Computed values

formula & symmetry & system & functional & calculated bandgap energy [eV] & expt. \\
\hline
ZrHf$_2$SSe$_5$ & P3m1, No. 156 & at 1 GPa & DFT-HSE06 & 1.05 & - \\
ordered Cd$_{0.8}$Zn$_{0.2}$Se & I-4m2, No. 119 & - & MS2 & 0.96 & - \\
CdBe$_4$SSe$_4$ & I-4m2, No. 119 & - & DFT-HSE06 & 3.19 & - \\
Pt$_2$IrSi$_3$ & P4/mmm, No. 123 & - & DFT-HSE06 & 0.00 & - \\
YSc$_2$Ga$_2$N$_5$ & I4/mmm, No. 139 & fixed YSc$_2$In$_2$N$_5$ cell & DFT-PBEsol & 0.00 & - \\
Ta$_4$W & R-3m, No. 166 & - & HSE03 & 0.00 & - \\
GaBNSb & P3m1, No. 156 & - & rSCAN & 0.00 & - \\
TiF2Cl2 & P2/c & at 4.5 GPa & HSE06+D3(BJ) & 3.85 & - \\
H2InBr5 & P1 & on the lattice of H2GaBr5 & DD-r²SCANH & 5.36 & - \\
In5Ga2Sb3As4 & R3m & -1.2% uniaxial strain along [0001] & DFT-HSE06 & 0.00 & - \\
Ag2Te & P63/mmc & - & DFT-HSE06 & 0.00 & Ag2Te (α, monoclinic, P21/c): band gap = 0.1 eV \\
MgBeZnSe$_3$ & P3m1, No. 156 & - & DFT-PBEsol & 2.06 & - \\
BaTiS$_3$ (barium titanium sulfide) & R-3c, No. 167 & fixed BaHfS$_3$ cell & r²SCANh & 0.82 & unstrained BaTiS3 (hexagonal, P63cm): band gap = 0.3 eV (approximate value) \\
PtAgCu$_2$ & Fm-3m, No. 225 & - & DFT (LDA) & 0.00 & - \\
MoSi2-type Au$_2$Al & - & (001) biaxial strain, ε = -0.5% & HSE12 & 0.00 & unstrained Au2Al (phase not stated): band gap = 0 eV (metallic, no gap) \\
PtPdNi$_4$ & F-43m, No. 216 & - & DFT-HSE06 & 0.00 & - \\
CuZrGe & I4/mmm, No. 139 & - & DFT-PBEsol & 0.00 & - \\
CsCdYF$_6$ & P312, No. 149 & - & DSH & 11.42 & - \\
AlN (aluminum nitride) & F-43m, No. 216 & strained +3.38% in shear between [110] and [001] & DFT-HSE06 & 4.47 & unstrained AlN (zincblende, F-43m): band gap = 5.34 eV \\
CuAg & P-3m1, No. 164 & - & DFT-r2SCAN & 0.00 & - \\
Ba$_2$ScTaO$_6$ & C2/m, No. 12 & - & mTASK & 4.54 & Ba2ScTaO6 (Fm-3m): band gap = 4.66 eV (powder, diffuse reflectance) \\
Mg$_2$Zn$_2$SSe$_3$ & R3m, No. 160 & - & DFT-HSE06 & 2.74 & - \\
Fe2O5 & C2/m & on the lattice of Ru2O5 & DFT-HSE06 & 0.00 & - \\
NiSi2 & Fm-3m & +4.5% shear strain between [110] and [001] & HISS & 0.00 & - \\